compound; symmetry; case; functional; calculated band gap [eV]; experiment
monoclinic ordered CdS0.25Se0.75(010); Cm, No. 8; 6.4 Å film; revPBE+D3(BJ); 2.0; -
monoclinic Al10InGaN12; C2/m, No. 12; -; DFT (LDA); 3.3; -
trigonal ordered Cd0.5Hg0.5Te(11-20); P3m1, No. 156; 6.9 Å film; hybrid DFT (HSE06); 2.1; -
ZB GaAs(110); -; 4.1 Å film; DFT (PBE); 1.5; bulk GaAs (cubic, F-43m): band gap = 1.4 eV (298 K)
diamond cubic Si(111); -; 9.4 Å film, hydrogen-capped; hybrid DFT (HSE06); 1.8; bulk Si (Fd-3m): band gap = 1.17 eV (indirect)
monoclinic ordered In4Se0.5S2.5; P2/m, No. 10; -; r²SCAN+D4; 0.7; -
triclinic CsCrAsPTe7; P1, No. 1; -; HSEsol; 0.8; -
monoclinic WSSe; Cm, No. 8; atomically thin sheet, 2 layers; DFT (LDA); 1.0; WSSe (P3m1): optical gap = 1.9 eV (film, 1 layer, 0 K, photoluminescence)
trigonal InGa2AsSb2(11-20); P3m1, No. 156; 8.6 Å film; PBE+D3(BJ); 0.7; -
monoclinic ordered Ga0.4Al0.6Sb(11-20); Cm, No. 8; 6.5 Å film; DFT (r2SCAN); 0.3; -
rutile SnO2(100); P42/mnm, No. 136; 11.9 Å film; DFT (PBEsol); 1.4; bulk SnO2 (rutile, P42/mnm): band gap = 3.7 eV
orthorhombic VTaNbC3(010); Imm2, No. 44; 8.7 Å film; DFT (LDA); 0.0; -
scheelite-type YAsO4(001); I41/a, No. 88; 11.1 Å film; vdW-DF; 3.9; -
rhombohedral Al2NP(11-20); R3m, No. 160; 6.9 Å film; PW91; 1.4; -
ScCu2GaO4; P-3m1; -; DFT (PBEsol); 1.1; -
SiO2; -; (0001)-oriented film, about 7 Å thick; DFT (LDA); 3.4; -